Zn<sub>2</sub>Ni<sub>3</sub>W (space group P4/mmm) was studied in PBEsol, where its bulk modulus K equals 201 GPa. AlScN<sub>2</sub> (space group R3m) (under biaxial strain of -1% in the (11-20) plane) was studied in CHGNet 0.3.0 (machine-learned potential), where its average volume per atom equals 12.5 Å3/atom. Within RPA@r²SCAN, Nb<sub>3</sub>ZrN<sub>4</sub> (space group Pm-3m) is found to have a formation energy from the elements of -1.25 eV/atom. Al<sub>3</sub>In<sub>3</sub>PAs<sub>5</sub> (space group P3m1) was studied in MACE-MPA-0 (machine-learned potential), where its modulus of rigidity (Hill average) equals 27.85 GPa, its Young's modulus E in the Hill approximation equals 73.03 GPa, its stiffness matrix element C11 equals 104.4 GPa, its stiffness matrix element C12 equals 53.11 GPa, its stiffness matrix element C13 equals 34.56 GPa and its stiffness matrix element C33 equals 127.4 GPa. Within HISS, VAu<sub>3</sub>Te<sub>4</sub> (space group P-43m) is found to have a theoretical smallest valence-to-conduction band gap at the same k-point of 1.258 eV, a harmonic mean of the directional hole effective masses of 0.297 m_e, a modulus of rigidity (Hill average) of 14.66 GPa, a Young's modulus E in the Hill approximation of 37.68 GPa, a stiffness matrix element C11 of 49.21 GPa and a stiffness matrix element C12 of 19.25 GPa. RhIrScMg (space group F-43m) was studied in PET-OMAD-S (machine-learned potential), where its average volume per atom equals 15.4 Å3/atom. Within PET-OMAD-S (machine-learned potential), WInLu<sub>5</sub>O<sub>12</sub> (space group P1) is found to have a wavenumber of the lowest-lying optical phonon at the Brillouin zone centre (negative if imaginary) of 58.99 cm-1. Within MACE-MPA-0 (machine-learned potential), NbHf<sub>3</sub>C<sub>4</sub> (space group Cmmm) (remark: without LO-TO splitting) is found to have an ω<sub>max</sub>(Γ) of 708 cm-1. Pt<sub>2</sub>Ge (space group P6<sub>3</sub>/mmc) (using the Ni<sub>2</sub>Ge cell parameters) was studied in HSE06 (remark: without LO-TO splitting), where its ω<sub>max</sub>(Γ) equals 370 cm-1. Within HSE06, FeCr<sub>2</sub>S<sub>4</sub> (iron chromium sulfide) (space group C2/m) (P = 3 GPa) is found to have a DOS near E<sub>F</sub> (about ±0.2 eV) of 0.203 states/eV per atom. Within r2SCAN, CuZn<sub>2</sub>Pd<sub>5</sub> (space group I4/mmm) (using the Pd<sub>5</sub>Au<sub>2</sub>Cu cell parameters) (remark: doubtful) is found to have a DOS near E<sub>F</sub> (about ±0.2 eV) of 0.680 states/eV per atom. Within PBEsol, InLiNa<sub>2</sub>Cl<sub>6</sub> (space group R3) is found to have a modulus of rigidity (Hill average) of 8.16 GPa, a Young's modulus E in the Hill approximation of 20.72 GPa, a stiffness matrix element C11 of 35.02 GPa, a stiffness matrix element C12 of 12.27 GPa, a stiffness matrix element C13 of 6.58 GPa and a stiffness matrix element C33 of 20.63 GPa. Sn<sub>2</sub>S<sub>2</sub>SeTe (space group P3m1) (-0.5% strain applied along the [1-100] axis) was studied in rVV10 (remark: without LO-TO splitting), where its ω<sub>max</sub>(Γ) equals 284 cm-1. 1T-palladium diselenide was studied in LDA (remark: without LO-TO splitting), where its ω<sub>max</sub>(Γ) equals 233 cm-1. In the lab, PdSe2 (orthorhombic puckered pentagonal layered, Pbca) shows a highest zone-centre phonon of 271.5 cm⁻¹ (300 K, Raman). Within PET-OMat-S (machine-learned potential), SrHOI (space group P6<sub>3</sub>mc) (P = 1.5 GPa) is found to have an average volume per atom of 22.2 Å3/atom. Sr<sub>6</sub>As<sub>3</sub>P (space group Cm) was studied in PBEsol, where its bulk modulus K equals 36 GPa. Within EV93, Sr2Mn2OTe2F2 (space group I4/mmm) (-1% uniaxial strain along [110]) is found to have a highest spin moment of any atom of 4.224 μ_B. KBeAs (space group P-6m2) was studied in vdW-DF2 (remark: without LO-TO splitting), where its ω<sub>max</sub>(Γ) equals 496 cm-1. Within WC, ZrRh2Ga (space group I4/mmm) is found to have a DOS near E<sub>F</sub> (about ±0.2 eV) of 0.288 states/eV per atom and an average Fermi velocity of 6.547 10⁵ m/s. Bi<sub>3</sub>AgS<sub>6</sub> (space group P-1) (-1.6% strain applied along the [010] axis) was studied in PBEsol, where its wavenumber of the lowest-lying optical phonon at the Brillouin zone centre (negative if imaginary) equals 30.90 cm-1. Within mBEEF, Zr2VC3 (space group P-3m1) (on the lattice of Ta2VC3) is found to have a DOS near E<sub>F</sub> (about ±0.2 eV) of 0.347 states/eV per atom. Within LDA, AgPdSrBa (space group Amm2) is found to have a formation energy from the elements of -0.39 eV/atom. Ga<sub>5</sub>InSe<sub>5</sub>S (space group Cm) was studied in r²SCAN+D3(BJ), where its harmonic mean of the directional hole effective masses equals 0.323 m_e. PtIrScAl (space group F-43m) was studied in r2SCAN, where its DOS near E<sub>F</sub> (about ±0.2 eV) equals 0.556 states/eV per atom, its average Fermi velocity equals 5.419 10⁵ m/s, its ħω_p (directional average) equals 5.875 eV and its direction-averaged ρλ equals 9.413 10⁻¹⁶ Ω m². Within PBEsol, NiRuTa<sub>2</sub> (space group P4/mmm) is found to have a stiffness matrix element C13 of 216.0 GPa, a stiffness matrix element C33 of 347.3 GPa, a stiffness matrix element C44 of 108.5 GPa, a VRH Poisson's ratio of 0.373, a polycrystalline longitudinal sound velocity of 4.802 km s⁻¹ and a transverse acoustic velocity v<sub>T</sub> in polycrystalline form of 2.163 km s⁻¹. Within revM11, BSi2P (space group I-42d) is found to have a theoretical smallest valence-to-conduction band gap at the same k-point of 5.004 eV. Within r²SCAN+D3(BJ), BaBiAsO6 (space group P312) (on the lattice of SrBiAsO6) (remark: without LO-TO splitting) is found to have an ω<sub>max</sub>(Γ) of 709 cm-1. ZnCuAgSiTeSe<sub>3</sub> (space group P1) was studied in PBEsol, where its theoretical bandgap equals 0.55 eV. ErScO2 (space group R-3m) was studied in HSE06, where its theoretical bandgap equals 0.00 eV. Within PBEsol, AgPd (space group Pm-3m) is found to have an average volume per atom of 15.6 Å3/atom. Within AM05, Pt<sub>2</sub>Ti<sub>2</sub>Mg (space group Immm) is found to have a formation energy from the elements of -0.62 eV/atom. Ruddlesden-Popper Ba2ZrO4 (space group I4/mmm) was studied in HSE06 (remark: doubtful: two programs disagree under PBEsol), where its distance from barium to the closest atom in its first coordination shell equals 2.622 Å.